Computed values

Task: estimate the r2SCAN result for NiIrCu6 (space group P4/mmm).
Answer: length of lattice vector a 5.159 Å, c-axis lattice parameter 3.535 Å, theoretical density 11.15 g cm⁻³, average nearest-neighbor distance 2.522 Å, minimum first-shell distance around Ni 2.504 Å and longest Ni–neighbour distance in the first coordination sphere 2.580 Å

Q: What does r2SCAN give for ScWMo4 (space group C2/m) (+2% axial strain in the [001] direction)?
A: The length of lattice vector a is 10.15 Å, the lattice constant b is 3.164 Å, the c-axis lattice parameter is 6.510 Å, the theoretical density is 10.28 g cm⁻³, the average nearest-neighbor distance is 2.722 Å and the minimum first-shell distance around W is 2.782 Å.

Task: estimate the PBEsol result for DyHO2 (space group P21/m).
Answer: length of lattice vector a 4.264 Å, lattice constant b 3.614 Å, c-axis lattice parameter 5.929 Å, theoretical density 7.498 g cm⁻³, average nearest-neighbor distance 1.617 Å and lattice parameter β (conventional cell) 108.6 degrees
Experiment gives DyHO2 (P21/m) a density of 7170 kg/m³ (monoclinic).

Q: What does PBEsol give for GdCuO2 (space group P63/mmc)?
A: The length of lattice vector a is 3.590 Å, the c-axis lattice parameter is 11.28 Å, the theoretical density is 6.668 g cm⁻³ and the average nearest-neighbor distance is 1.928 Å.

Q: What does r2SCAN+D3(BJ) give for C18H12N2S2 (space group C2)?
A: The length of lattice vector a is 16.21 Å, the lattice constant b is 6.868 Å, the c-axis lattice parameter is 6.941 Å, the theoretical density is 1.462 g cm⁻³, the average nearest-neighbor distance is 1.185 Å and the lattice parameter β (conventional cell) is 109.7 degrees.

Task: estimate the r2SCAN result for Nb5WC3N3 (space group P3m1).
Answer: length of lattice vector a 2.979 Å, c-axis lattice parameter 17.21 Å, theoretical density 9.118 g cm⁻³, average nearest-neighbor distance 2.209 Å, minimum first-shell distance around W 2.172 Å and longest W–neighbour distance in the first coordination sphere 2.213 Å

Task: estimate the r2SCAN+rVV10 result for Ge2H12B2N2 (space group P21/c) (pressure: 1 GPa).
Answer: length of lattice vector a 4.352 Å, lattice constant b 7.154 Å, c-axis lattice parameter 10.98 Å, theoretical density 2.184 g cm⁻³, average nearest-neighbor distance 1.254 Å and minimum first-shell distance around B 1.214 Å

Q: What does r2SCAN give for Sc2Pt8P (space group P4/mmm) (at 4.5 GPa)?
A: The length of lattice vector a is 3.934 Å, the c-axis lattice parameter is 10.92 Å, the theoretical density is 16.52 g cm⁻³, the average nearest-neighbor distance is 2.624 Å, the minimum first-shell distance around Sc is 2.782 Å and the longest Sc–neighbour distance in the first coordination sphere is 2.826 Å.

Q: What does r2SCAN give for Nb5Ni (space group Cmmm) (+2% axial strain in the [001] direction)?
A: The length of lattice vector a is 4.542 Å, the lattice constant b is 13.21 Å, the c-axis lattice parameter is 3.365 Å, the theoretical density is 8.606 g cm⁻³, the average nearest-neighbor distance is 2.726 Å and the minimum first-shell distance around Nb is 2.725 Å.

Q: What does r2SCAN give for V3WCN2 (space group Imm2) ((010) in-plane biaxial strain of +2.4%)?
A: The length of lattice vector a is 4.199 Å, the lattice constant b is 4.109 Å, the c-axis lattice parameter is 8.406 Å, the theoretical density is 8.625 g cm⁻³, the average nearest-neighbor distance is 2.049 Å and the minimum first-shell distance around N is 2.055 Å.

Q: What does r2SCAN+D3(BJ) give for C4H10NO5Re (space group Pca21) (pressure: 2 GPa)?
A: The length of lattice vector a is 12.03 Å, the lattice constant b is 5.447 Å, the c-axis lattice parameter is 10.72 Å, the theoretical density is 3.198 g cm⁻³, the average nearest-neighbor distance is 1.247 Å and the minimum first-shell distance around H is 1.028 Å.
Measurements on C4H10NO5Re (Pca21) find a = 12.44, b = 5.748, c = 11.042 Å (100 K, diffraction, on the paper's own axes).

Task: estimate the r2SCAN result for Y3Ir2AgIn3 (space group P-62m).
Answer: length of lattice vector a 7.661 Å, c-axis lattice parameter 3.853 Å, theoretical density 9.358 g cm⁻³, average nearest-neighbor distance 2.883 Å, minimum first-shell distance around Y 3.008 Å and longest Y–neighbour distance in the first coordination sphere 3.379 Å

Task: estimate the HSE06 result for Al2STe2 (space group Imm2).
Answer: length of lattice vector a 4.142 Å, lattice constant b 12.03 Å, c-axis lattice parameter 5.957 Å, theoretical density 3.818 g cm⁻³ and average nearest-neighbor distance 2.375 Å

Task: estimate the r2SCAN result for Ge5Si7C4 (space group Pm) (pressure: 20 GPa).
Answer: length of lattice vector a 6.845 Å, lattice constant b 3.327 Å, c-axis lattice parameter 10.18 Å, theoretical density 4.622 g cm⁻³, average nearest-neighbor distance 1.997 Å and minimum first-shell distance around Si 1.837 Å

Task: estimate the r2SCAN result for Al5PAs4 (space group R-3m) (+3.6% axial strain in the [0001] direction).
Answer: length of lattice vector a 3.645 Å, c-axis lattice parameter 47.11 Å, theoretical density 4.278 g cm⁻³, average nearest-neighbor distance 2.608 Å, minimum first-shell distance around As 2.625 Å and longest As–neighbour distance in the first coordination sphere 2.667 Å

Q: What does r2SCAN give for IrCuO4 (space group Cmmm)?
A: The length of lattice vector a is 6.247 Å, the lattice constant b is 6.339 Å, the c-axis lattice parameter is 3.100 Å, the theoretical density is 8.649 g cm⁻³ and the average nearest-neighbor distance is 1.902 Å.

Q: What does r2SCAN give for Na2IrF6 (space group P-31m) (at 2.5 GPa)?
A: The length of lattice vector a is 5.360 Å, the c-axis lattice parameter is 4.565 Å, the theoretical density is 5.149 g cm⁻³, the average nearest-neighbor distance is 2.006 Å, the minimum first-shell distance around F is 1.942 Å and the longest F–neighbour distance in the first coordination sphere is 1.942 Å.

Q: What does HSE06 give for CuTeAsSe (space group R3m)?
A: The length of lattice vector a is 4.449 Å, the c-axis lattice parameter is 18.10 Å, the theoretical density is 5.541 g cm⁻³ and the average nearest-neighbor distance is 2.516 Å.

Task: estimate the r2SCAN+D3(BJ) result for ScSe3 (space group Cmcm) (+2.4% uniaxial strain along [010]).
Answer: length of lattice vector a 3.781 Å, lattice constant b 23.95 Å, c-axis lattice parameter 3.782 Å, theoretical density 5.466 g cm⁻³, average nearest-neighbor distance 2.736 Å and minimum first-shell distance around Sc 2.797 Å

Task: estimate the r2SCAN result for MoAs2 (space group C2/m) (+3.6% biaxial strain in the (001) plane).
Answer: length of lattice vector a 9.398 Å, lattice constant b 3.446 Å, c-axis lattice parameter 7.650 Å, theoretical density 7.637 g cm⁻³, average nearest-neighbor distance 2.603 Å and minimum first-shell distance around As 2.537 Å
As measured, MoAs2 (C2/m) has a = 9.07, b = 3.3, c = 7.73 Å (powder, X-ray diffraction, on the paper's own axes).

Q: What does r2SCAN give for Ti4GeC2P (space group P-6m2)?
A: The length of lattice vector a is 3.144 Å, the c-axis lattice parameter is 12.15 Å, the theoretical density is 5.094 g cm⁻³, the average nearest-neighbor distance is 2.264 Å, the minimum first-shell distance around Ge is 2.743 Å and the longest Ge–neighbour distance in the first coordination sphere is 2.743 Å.

Task: estimate the r2SCAN result for Zn3Hg5Se4Te4 (space group Cm).
Answer: length of lattice vector a 15.19 Å, lattice constant b 8.707 Å, c-axis lattice parameter 7.212 Å, theoretical density 7.051 g cm⁻³, average nearest-neighbor distance 2.589 Å and lattice parameter β (conventional cell) 90.14 degrees

Q: What does r2SCAN give for ZrCo2Ge3 (space group I4/mmm)?
A: The length of lattice vector a is 3.915 Å, the c-axis lattice parameter is 23.71 Å, the theoretical density is 7.802 g cm⁻³, the average nearest-neighbor distance is 2.377 Å, the minimum first-shell distance around Co is 2.246 Å and the longest Co–neighbour distance in the first coordination sphere is 2.354 Å.

Q: What does HSE06 give for SrB2PtO6 (space group R-3) (-2.4% biaxial strain in the (0001) plane)?
A: The length of lattice vector a is 4.739 Å, the c-axis lattice parameter is 17.43 Å, the theoretical density is 5.882 g cm⁻³, the average nearest-neighbor distance is 1.543 Å, the minimum first-shell distance around Pt is 1.989 Å and the longest Pt–neighbour distance in the first coordination sphere is 1.989 Å.

Q: What does r2SCAN give for Pd3Au2Ga2 (space group C2/m) (-2% uniaxial strain along [001]) (remark: doubtful: the cells may differ in a second way, such as a distortion that only some of them made, so their differences needn't come from the stated change)?
A: The length of lattice vector a is 8.232 Å, the lattice constant b is 4.002 Å, the theoretical density is 12.60 g cm⁻³, the average nearest-neighbor distance is 2.573 Å, the minimum first-shell distance around Pd is 2.498 Å and the longest Pd–neighbour distance in the first coordination sphere is 3.387 Å.

Q: What does r2SCAN give for Ti3Ni4Ge4 (space group Immm) (pressure: 9 GPa)?
A: The length of lattice vector a is 3.718 Å, the lattice constant b is 6.322 Å, the c-axis lattice parameter is 12.22 Å, the theoretical density is 7.731 g cm⁻³, the average nearest-neighbor distance is 2.383 Å and the minimum first-shell distance around Ni is 2.266 Å.

Task: estimate the r2SCAN result for Fe3Pd2Ni (space group Imma).
Answer: length of lattice vector a 3.709 Å, lattice constant b 7.401 Å, c-axis lattice parameter 11.27 Å, theoretical density 9.427 g cm⁻³ and average nearest-neighbor distance 2.561 Å

Q: What does HSE06 give for CaOF (space group C2/m) ((001) in-plane biaxial strain of +2.4%)?
A: The length of lattice vector a is 6.584 Å, the lattice constant b is 4.020 Å, the c-axis lattice parameter is 6.193 Å, the theoretical density is 3.074 g cm⁻³, the average nearest-neighbor distance is 2.060 Å and the minimum first-shell distance around Ca is 2.345 Å.

Q: What does r2SCAN give for BiTiF6 (space group R-3) (-0.75% axial strain in the [0001] direction)?
A: The length of lattice vector a is 5.372 Å, the c-axis lattice parameter is 14.90 Å, the theoretical density is 4.960 g cm⁻³, the average nearest-neighbor distance is 2.012 Å, the minimum first-shell distance around Bi is 2.278 Å and the longest Bi–neighbour distance in the first coordination sphere is 2.278 Å.

Q: What does PBEsol give for InAlP2 (space group P-4m2) (+3% axial strain in the [001] direction)?
A: The length of lattice vector a is 3.967 Å, the c-axis lattice parameter is 5.838 Å, the theoretical density is 3.682 g cm⁻³, the average nearest-neighbor distance is 2.428 Å, the minimum first-shell distance around P is 2.392 Å and the longest P–neighbour distance in the first coordination sphere is 2.537 Å.

Q: What does r2SCAN give for Lu2Cr2C3 (space group C2/m) ((100) in-plane biaxial strain of +0.8%)?
A: The length of lattice vector a is 10.37 Å, the lattice constant b is 3.296 Å, the c-axis lattice parameter is 5.480 Å, the theoretical density is 9.081 g cm⁻³, the average nearest-neighbor distance is 2.050 Å and the minimum first-shell distance around Lu is 2.380 Å.

Task: estimate the HSE06 result for ZnInGaSe3Te (space group P1).
Answer: length of lattice vector a 5.888 Å, lattice constant b 5.884 Å, c-axis lattice parameter 6.903 Å, theoretical density 5.221 g cm⁻³, average nearest-neighbor distance 2.488 Å and minimum first-shell distance around Se 2.425 Å